Within r2SCAN+rVV10, a freestanding sheet of graphite (C) in P6_3/mmc, hexagonal (layer count 3) (remark: doubtful) is found to have a work function of 4.34 eV. Measurements on C (graphene, P63/mmc) find a work function of 4.5 eV (monolayer, UPS).
a (100)-oriented La1 Nb1 O8 Si2 surface in I-4m2, tetragonal (6.9-Å-thick slab) was studied in PBE, where its conduction band minimum below the vacuum level equals 4.51 eV.
Within vdW-DF-C09, Ga substituting for Ir in Ir1 O2 in P4_2/mnm, tetragonal (substituted fraction x = 1/8) (remark: doubtful: it includes the strain energy of another functional's geometry) is found to have a substitution energy of -2.36 eV.
The (001) surface of Li2AgSn2 in I41/amd (19.8 Å film) was studied in PBE+D3(BJ), where its work function equals 3.90 eV.
Within r2SCAN, TaN in P63/mmc is found to have an average DOS within approximately ±0.4 eV of the Fermi level of 0.236 states/eV per atom.
a (11-20)-oriented Al1 In1 P1 Sb1 surface in R3m, rhombohedral (8.4-Å-thick slab) was studied in LDA, where its calculated lowest direct band-gap energy E_dir equals 1.002 eV.
Within PBE, a (001)-oriented Si2 Ta1 surface in I4/mmm, tetragonal (12.3-Å-thick slab) is found to have a work function of 4.23 eV. Experimentally, Si2 Ta1 (P6222) has a work function of 4.71 eV (298 K).
a (010)-oriented Cr1 F2 surface in P2_1/c, monoclinic (4.6-Å-thick slab) was studied in HSE06, where its magnetic moment equals 1.33 μB/atom.
Within PET-OMAD-S (machine-learned potential), a (110)-oriented C2 Ta1 V1 surface in P4/mmm, tetragonal (8.7-Å-thick slab) is found to have a γ_surf of 1.42 J m-2.
Within WC, Hf1 O4 V1 in P-42_1m, tetragonal is found to have an average DOS within approximately ±0.4 eV of the Fermi level of 0.345 states/eV per atom, an electron spin polarization in an energy window around EF of 98.02 % and a largest local magnetic moment (spin contribution) of 0.997 Bohr magnetons.
Within PBE+D3, a freestanding sheet of Ga1 In1 S1 Se1 in P3m1, trigonal (1-layer-thick film) is found to have a conduction band minimum below the vacuum level of 4.47 eV.
The (001) surface of GeSiN2O in P21 (4.8 Å film) was studied in revPBE (remark: doubtful: it includes the strain energy of another functional's geometry), where its γ_surf equals 1.35 J m-2.
Within PBEsol, a (001)-oriented In1 Te1 surface in Fm-3m, cubic (15.4-Å-thick slab) is found to have an average DOS within approximately ±0.2 eV of the Fermi level of 0.448 states/eV per atom.
Within PBE, a neutral vacancy on the Au sublattice in Au1 Mg1 Na4 in I422, tetragonal (24-atom simulation cell, with respect to the elemental phases) (remark: doubtful: it includes the strain energy of another functional's geometry) is found to have a defect formation enthalpy ΔHf of 1.46 eV.
Within SCAN, a neutral O vacancy (site 2 of 3) in In2O3 in R3m (35-atom cell, O-rich) (remark: doubtful: it includes the strain energy of another functional's geometry) is found to have a defect formation enthalpy ΔHf of 3.57 eV.
A neutral vacancy on the O sublattice (next to 1 P) in Nb1 O5 P1 in P4/nmm, tetragonal (28-atom simulation cell, with respect to the elemental phases) was studied in SevenNet-0+D3(BJ) (machine-learned potential), where its defect formation enthalpy ΔHf equals 4.97 eV.
Within PBE+D3(BJ), W2MoS4Se2 in Cm is found to have a mean layer spacing of 6.137 angstrom.
Within WC, Ge1 Mn1 Sn1 in P4/nmm, tetragonal (remark: not the ground state; doubtful: it includes the strain energy of another functional's geometry) is found to have a formation energy from the elements of 0.08 eV/atom.
A freestanding sheet of Nb1 S2 Se2 Ta1 in C2/m, monoclinic (1-layer-thick film) was studied in PBE+D3(BJ), where its average DOS within approximately ±0.2 eV of the Fermi level equals 0.518 states/eV per atom.
Cl1 Cs2 I5 Sn1 in I4mm, tetragonal was studied in MACE-MPA-0 (machine-learned potential), where its formation energy from the elements equals -1.18 eV/atom.
rutile MnF2 in P42/mnm was studied in PBEsol, where its largest local magnetic moment (spin contribution) equals 4.416 Bohr magnetons. When it is measured, the ordered moment is 5.12 μB (for Mn, neutron powder diffraction).
Within SevenNet-l3i5+D3(BJ) (machine-learned potential), O4 Ti1 Zr1 in P2_1, monoclinic is found to have a formation energy from the elements of -3.20 eV/atom. Measurements on O4 Ti1 Zr1 (alloy, Pbcn) find a formation enthalpy of -2024 kJ/mol (298 K, oxide-melt solution calorimetry).
Within CHGNet 0.3.0+D3(BJ) (machine-learned potential), a (110)-oriented Ga1 P1 surface (7.7-Å-thick slab) is found to have a γ_surf of 0.67 J m-2. Experiment gives the (110) surface of Ga1 P1 (F-43m) a surface energy of 0.94 J/m² ((110) face, fracture energy, fracture experiments).
Within PET-OMat-S (machine-learned potential), Lu3 Ni4 Sb4 Y1 in P-43m, cubic is found to have an aggregate shear-wave velocity VS of 2.672 km s⁻¹ and an elastic Debye temperature θD of 320.7 K.